Simulation summary

Compound; Space group; experimental value; Functional; Result
TaCaN2; R-3m; formation enthalpy = -643.7 kJ/mol (powder, high-temperature oxide melt drop solution calorimetry); DFT-PBE; formation enthalpy -1.22 eV/atom
ThBrF3; Pnma; -; r2SCAN+rVV10; average volume per atom 16.6 A^3/atom